Calculated properties

We ran MACE-MPA-0 (machine-learned potential) on Ni5CuBi2 [Amm2] (remark: without LO-TO splitting) and found that its top optical phonon is 213 cm-1.
We ran GFN1-xTB (tight binding) on B20 CoSi [P213] (+2% uniaxial strain along [001], other dimensions held) (remark: without LO-TO splitting) and found that its top optical phonon is 397 cm-1. As measured, unstrained CoSi (B20 cubic, P213) has a highest zone-centre phonon of 423.4 cm⁻¹ (single crystal, 40 K, inelastic neutron scattering).
We ran PBE on α-Rh2O3 (-0.8% biaxial strain in the (0001) plane) (remark: without LO-TO splitting) and found that its top optical phonon is 597 cm-1.
We ran LDA on a sheet of PbTe (remark: without LO-TO splitting) and found that its top optical phonon is 135 cm-1.
When cubic SnTe (+2% biaxial strain in the (001) plane) is calculated with PBEsol (remark: without LO-TO splitting), the top optical phonon is 27 cm-1. Experiment gives unstrained SnTe (rock salt, Fm-3m) a zone-centre TO phonon of 3.2 meV (4 K).
We ran PBE+D3(BJ) on rhombohedral ScInSe2Te [R3m, #160] (remark: without LO-TO splitting) and found that its top optical phonon is 250 cm-1.
We ran SevenNet-0 (machine-learned potential) on tetragonal Ga4Al2P3Sb3 [P-4m2, #115] (remark: without LO-TO splitting) and found that its top optical phonon is 362 cm-1.
When rhombohedral Al2O3 [R3m, #160] (+2.4% uniaxial strain along [0001]) is calculated with PBE (remark: without LO-TO splitting), the top optical phonon is 837 cm-1. In the lab, unstrained Al2O3 (corundum, R-3c) shows a highest zone-centre phonon of 751 cm⁻¹ (ceramic, Raman backscattering).
We ran SevenNet-0 (machine-learned potential) on rhombohedral Ru4GeSi3 [R3, #146] (remark: without LO-TO splitting) and found that its top optical phonon is 346 cm-1.
When tetragonal CoFeN2 [P-4m2, #115] (+2.4% biaxial strain in the (001) plane, other dimensions held) is calculated with PBEsol (remark: without LO-TO splitting), the top optical phonon is 632 cm-1.
When hexagonal Ta3S4 [P6_3/m, #176] is calculated with SevenNet-l3i5 (machine-learned potential) (remark: without LO-TO splitting), the top optical phonon is 371 cm-1.
We ran PET-OMat-S (machine-learned potential) on rhombohedral La2CrAlO6 [R-3, #148] (remark: without LO-TO splitting) and found that its top optical phonon is 711 cm-1.
When hexagonal SiC [P6_3/mmc, #194] (-1% uniaxial strain along [11-20]) is calculated with LDA (remark: without LO-TO splitting), the top optical phonon is 786 cm-1. Measurements on unstrained SiC (3-layer polytype, F-43m) find a highest zone-centre phonon of 795 cm⁻¹ (Raman).
We ran PET-OMAD-S (machine-learned potential) on B2 RuGa [Pm-3m, #221] (remark: without LO-TO splitting) and found that its top optical phonon is 221 cm-1.
When tetragonal TaNbRu6 [P4/mmm, #123] is calculated with PET-OMat-S (machine-learned potential) (remark: without LO-TO splitting), the top optical phonon is 196 cm-1.
We ran PBE on wurtzite BP (remark: without LO-TO splitting) and found that its top optical phonon is 796 cm-1. Measurements on BP (zinc blende, F-43m) find a highest zone-centre phonon of 794 cm⁻¹ (300 K, Raman scattering).